Ca2Mg5Si8O22(OH)2 in C2/m; HSE06; energy of formation: -2.87 eV/atom; vs lab value: formation enthalpy -12303 kJ/mol (tremolite, 298.15 K)
tetragonal CeRhIn5 in P4/mmm; PBE+D3; energy of formation: -0.44 eV/atom
HgSO4 in Pmn21; HSE06+D3; calculated band gap: 3.33 eV; vs lab value: band gap 4.13 eV (298 K, UV-Vis-NIR transmittance)
tetragonal Tl4PbTe3 in I4/mcm; vdW-DF-cx; volume: 31.6 Å³/atom; vs lab value: volume 31.96 Å³/atom (diffraction)